Computed values

cubic antiperovskite Ca$_{3}$GeO [Pm$\bar{3}$m], W incorporated on the Ca sublattice, site fraction 1/24 by HSE (remark: doubtful) -> maximum spin magnetic moment on a single atom 1.969 μ_B
PbHfO$_{3}$ [R$\bar{3}$], (11$\bar{2}$0)-oriented surface, film 11.0 angstroms in thickness by HISS -> computed band gap 4.94 eV; vs experiment: bulk PbHfO3 (perovskite, Pbam): band gap 3.4 eV (optical measurement)
RbMnCl$_{2}$Br [I4/mcm], neutral Cl monovacancy, 30 atoms/cell by GGA-PBEsol -> average nearest-neighbor outward relaxation at the defect site 0.276 Å, maximum displacement of a host atom from its unrelaxed position 0.570 Å
MgLa$_{2}$VO$_{6}$ [R$\bar{3}$] by DFT-LDA -> maximum spin magnetic moment on a single atom 0.886 μ_B
BaMgGa$_{3}$, film with its surfaces parallel to the (100) planes, thickness of about 14 Å, with substitution of the outermost Ga by Al by HSE -> electron work function 3.49 eV
LaY$_{5}$As$_{6}$ [C2/m], (010)-oriented surface, film 18.5 angstroms in thickness by GGA-PBEsol -> γ$_{surf}$ 1.48 J m⁻²
Co$_{2}$PdNi$_{6}$ [C2/m] by DFT-LDA -> magnetic moment per atom 0.83 μ_B/atom
ZnTe [P$\bar{3}$m1], neutral Zn on the Te site, 36 atoms/cell by HSE06+D3(BJ) -> computed largest gap near E$_{F}$ 1.110 eV, computed HOMO-LUMO gap 0.000 eV; vs experiment: undoped ZnTe (zincblende, F-43m): band gap 2.3 eV
TiO2-II [Pbcn] by SCAN (remark: doubtful: it includes the strain energy of another functional's geometry) -> formation energy from the elements -3.42 eV/atom; vs experiment: TiO2 (phase not stated): formation enthalpy -944.7 kJ/mol (298 K)
Mo$_{2}$STe$_{3}$ [P3m1] by HSE -> computed HOMO-LUMO gap 0.046 eV
La$_{2}$BiSbTe$_{2}$ [P$\bar{4}$m2], neutral interstitial Te, 24-atom simulation cell, with respect to the elemental phases by r2SCAN-L (remark: doubtful: it includes the strain energy of another functional's geometry) -> formation energy 3.07 eV
Pb$_{3}$SnSe$_{4}$ [P4/mmm], (110)-oriented surface, film 15.1 angstroms in thickness by GGA-PBEsol -> ionization potential 4.15 eV
Ti$_{4}$SnTe$_{8}$ [R$\bar{3}$m], neutral C interstitial, 26 atoms/cell by r²SCAN (remark: doubtful: the moment doesn't fit the electron count, so bands are partly filled on this k-mesh) -> net spin magnetic moment per cell 0.666 μ_B, maximum spin magnetic moment on a single atom 0.474 μ_B
CoNiInSb [Pmma] by r²SCAN -> magnetic moment per atom 0.29 μ_B/atom
TiVS$_{3}$ [P2$_{1}$/m] by MACE-MPA-0 (machine-learned potential) -> arithmetic mean of the Voigt and Reuss shear moduli 51.81 GPa, E$_{VRH}$ 125.5 GPa, ν$_{H}$ 0.211, longitudinal sound velocity v$_{l}$ (polycrystalline) 6.014 km/s, transverse elastic wave velocity in the polycrystal 3.641 km/s, Debye characteristic temperature from elastic data 470.0 K
Te [Pm$\bar{3}$m], (311)-oriented surface, film 10.5 angstroms in thickness by HSE12s+SOC -> electron work function 4.97 eV; vs experiment: Te (phase not stated): work function 4.95 eV (listed as electronic, not thermal, work function)